| formula | symmetry | case | theory | remark | result | observed |
|---|---|---|---|---|---|---|
| InGa6AlN8 | P-42m | -1.2% biaxial strain in the (001) plane | HSE06@PBE | - | computed smallest direct gap 2.590 eV | - |
| orthorhombic Re₂AlB₂ | Cmmm | using the Mn₂AlB₂ cell parameters | DFT-r2SCAN | - | density of states within about 0.2 eV of the Fermi level 0.237 states/eV per atom | - |
| rhombohedral PbSnS₂ | R3̄m | (112̄0) in-plane biaxial strain of +0.5% | PBEsol0 | doubtful: the step to a band edge, which was taken from another method's bands, may not hold here | computed band gap 0.0 eV | unstrained PbSnS2 (Pnma): optical gap = 1.05 eV |
| cubic iridium | Im3̄m | - | SCAN | doubtful: the cell isn't fully relaxed | density of states within about 0.2 eV of the Fermi level 2.472 states/eV per atom; mean Fermi velocity 2.940 10⁵ m/s; largest spin moment on one atom 0.000 μB; energy relative to the fcc structure 810.8 meV/atom | - |
| cubic ordered Sn₀.₁₂₅Si₀.₈₇₅ | P4̄3m | - | DFT (LDA) | - | volume 21 Å³ per atom | - |
| orthorhombic BaFe₂OS₂ | Pmmn | - | DFT (LDA) | - | computed band gap 0.0 eV | - |
| ScIn3N4 | Pm-3m | +2.4% uniaxial strain along [111], other dimensions held | PBE0 | doubtful: the step to a band edge, which was taken from another method's bands, may not hold here | computed band gap 1.5 eV | - |
| magnesium oxide | - | - | rigid-ion Morse (force field) | - | energy relative to the P42/mnm structure -166.4 meV/atom | - |
| rhombohedral lanthanum aluminate | - | - | DFT-PBEsol | - | computed smallest direct gap 3.977 eV | band gap = 5.6 eV (perovskite) |
| hexagonal CrPCl | P6̄m2 | at 2 GPa | r2SCAN+rVV10 | - | magnetic moment 1.0 μB per atom | - |
| hexagonal Cs₃AgO | P6₃/mmc | (101̄0)-plane biaxial strain: -3%, cell clamped out of plane | MACE-MPA-0+D3(BJ) (machine-learned potential) | - | energy relative to the unstrained cell 6.745 meV/atom; mean in-plane stress, positive in tension -0.969 GPa | - |
| defect chalcopyrite cadmium indium telluride | I4̄ | - | DFT-PBEsol | - | lattice constant a 6.234 Å; lattice constant c 12.42 Å; density 5.865 g/cm³; mean distance to the nearest neighbour 2.808 Å; shortest distance from Cd to its first shell of neighbours 2.820 Å; longest distance from Cd to its first shell of neighbours 2.820 Å | a = 6.205, c = 12.4 Å (thiogallate), density = 5.9 g/cm³ (defect chalcopyrite) |
| cubic titanium | Fm3̄m | - | revPBE | - | density of states at the Fermi level 1.772 states/eV per atom; mean Fermi velocity 3.294 10⁵ m/s; energy relative to the P6/mmm structure 60.05 meV/atom | - |
| rhombohedral MgInAlO₄ | R3m | under uniaxial strain of +1% in the [11̄00] direction | DFT-PBE | - | electron effective mass 0.30 electron masses | - |
| cubic boron phosphide | - | - | DFT-PBEsol | - | computed smallest direct gap 3.381 eV | BP (F-43m): smallest direct gap = 4.25 eV (film, photo- and electroreflectance) |
| monoclinic BaAl₂ZrO₆ | P2₁/m | at 6 GPa | DFT-PBEsol | - | volume 13 Å³ per atom | - |
| Pb2Ge3Si3 | Cm | - | PET-OMAD-S (machine-learned potential) | - | formation energy 0.2 eV per atom | - |
| monoclinic BST50 | Cm | strained +3% in shear between [100] and [010] | DFT-r2SCAN | doubtful | hole mass (harmonic mean over directions) 1.232 m_e | - |
| Na3Ag2NiO4 | Pmn21 | - | PBE+U | - | largest spin moment on one atom 2.040 μB | - |
| trigonal HfSSe | P3m1 | strained +6.75% in shear between [11̄00] and [0001] | PBE+D3(BJ) | - | lowest optical phonon at the zone centre (negative if imaginary) 108.5 cm⁻¹ | - |
| niobium | - | - | rSCAN | - | volume 18 Å³ per atom | volume = 18.56 Å³/atom (diffraction) |
| monoclinic ordered PtGe₀.₅Si₀.₅ | P2₁/m | - | optB86b-vdW | - | density of states within about 0.2 eV of the Fermi level 0.256 states/eV per atom | - |
| Zr3Ge3N8 | Imm2 | +2% uniaxial strain along [001], other dimensions held | HSE06@PBE | - | computed band gap 1.7 eV | - |
| rhombohedral Ge₂BiSbTe₅ | R3m | (0001) in-plane biaxial strain of -0.5% | rev-vdW-DF2 | - | lattice constant a 4.239 Å; density 6.625 g/cm³; mean distance to the nearest neighbour 2.968 Å; shortest distance from Ge to its first shell of neighbours 2.832 Å; longest distance from Ge to its first shell of neighbours 2.841 Å; strain normal to the (0001) plane 0.347 % | - |